LaRh3Ga2 (space group P6/mmm) by DFT-r2SCAN -> bulk elastic modulus 152 GPa
vanadium monoxide (space group P6₃/mmc, no. 194) by DFT-HSE06 -> atomic volume 9.8 Å³ per atom; vs experiment: VO (Fm-3m): volume 8.57 Å³/atom (diffraction)
TiFeIrAl (space group F-43m, no. 216), temperature: 300, bands: hse06, carriers: electrons, doping: 19 by strained cells' levels (r²SCAN, without spin-orbit coupling) -> deformation potential Ξ of the conduction band 2.3 eV
Co₂Al₃ (space group I4/mmm, no. 139) by DFT-r2SCAN -> ρ 5.42 g cm⁻³, energy relative to the most stable decomposition products 19 meV per atom, cohesive energy per atom 4.50 eV/atom, density of states at the Fermi level 0.24 per eV per atom
MoB₂S₄ (space group P-6m2, no. 187) by Boltzmann equation in r²SCAN+rVV10 -> ratio of coherence conductivity κ_c to total lattice thermal conductivity κ_L at 300 K (BTE with the r2SCAN functional) 0.00 %, mode-averaged phonon linewidth normalized by frequency at 300 K in r2SCAN with van der Waals corrections 0.2 %, direction-averaged lattice contribution to the thermal conductivity at 300 K from Boltzmann transport theory at the r2SCAN level 90.87 W m-1 K-1
ThHg3 (space group P63/mmc) by anisotropic Eliashberg theory in r²SCAN -> anisotropic Eliashberg T_c (r2SCAN) 0.4 K
BaAl2O4 (space group P-31m), (0001) surface by DFT-r2SCAN (remark: may be polar) -> surface energy γ 2.00 J m-2
beryllium iodide (space group Ibam, no. 72) by an optimally tuned hybrid (PBE-based) -> tuned amount of Fock exchange in the short range 45.3 %, Wannier spread Ω of the orbital used for tuning 2.31 Å²
RbBiO₂ (space group Pbcm, no. 57) by DFT-HSE06 -> theoretical E_gap 3.68 eV
Ba₂BiHfO₆ (space group Fm-3m, no. 225) by DFT-r2SCAN -> ρ 8.02 g cm⁻³, energy relative to the most stable decomposition products 69 meV per atom, cohesive energy per atom 5.73 eV/atom, density of states at the Fermi level 0.23 per eV per atom
2H-copper aluminum oxide, temperature: 300 by DFT-HSE06 -> highest principal lattice thermal conductivity at 300 K from the Peierls–Boltzmann equation with the HSE06 hybrid functional 81.03 W m-1 K-1, κ_L,avg (300 K, isotopically pure, BTE, HSE06) 62.78 W m-1 K-1, 4-phonon scattering normalised by total scattering for heat-transporting modes at 300 K (phonon Boltzmann equation, HSE06 hybrid DFT) 6.1 %, thermal-conductivity-weighted median phonon mean free path at 300 K from HSE06 BTE calculations 77.5 nm, κ_L along a at 300 K (HSE06, BTE) 51.57 W m-1 K-1, lattice thermal conductivity along the b axis at 300 K from the Boltzmann transport equation with HSE06 51.57 W m-1 K-1; vs experiment: CuAlO2 (delafossite, R-3m): thermal conductivity 3.5 W/(m K) (298 K, bulk material)
Ti2Ta2C3Cl2 (space group P-3m1) by DFT (LDA) -> magnetic moment 0.00 μ_B/atom
2H-LiNbSe₂, temperature: 300 by Boltzmann equation in r²SCAN -> avg. lattice thermal conductivity (LTC) at 300 K with the r2SCAN meta-GGA 8.9 W m-1 K-1, smallest principal value of the lattice thermal conductivity tensor at 300 K from the Boltzmann transport equation with r²SCAN 2.44 W m-1 K-1, highest-to-lowest directional ratio of lattice thermal conductivity κ_l at 300 K obtained by solving the BTE with r2SCAN force constants 5.00, mean ratio of phonon line width to phonon frequency at 300 K (DFT-BTE, r2SCAN) 2.13 %, ratio of coherence conductivity κ_c to total lattice thermal conductivity κ_L at 300 K (BTE with the r2SCAN functional) 1.09 %
Ta2W2O11 (space group C2) by r²SCAN+U -> theoretical lowest direct bandgap 2.76 eV, theoretical E_g^SOC 2.19 eV
Sb4O4BrF3 (space group P21/m) by r²SCAN+rVV10 -> bulk elastic modulus 27 GPa
NaNiCr(PO₄)₂ (space group Cm, no. 8), temperature: 300 by r²SCAN+U (remark: without scattering by spins) -> largest principal value of the r2SCAN+U BTE lattice thermal conductivity tensor at 300 K 5.51 W m-1 K-1, r2SCAN+U BTE mean phonon thermal conductivity at 300 K neglecting phonon-isotope scattering 4.57 W m-1 K-1, κ_L along a at 300 K (BTE, r2SCAN+U) 5.02 W m-1 K-1, b-axis lattice thermal conductivity κ_l at T = 300 K from Boltzmann transport theory at the r²SCAN+U level 5.20 W m-1 K-1, κ_L along c at 300 K (r2SCAN+U, phonon BTE) 3.35 W m-1 K-1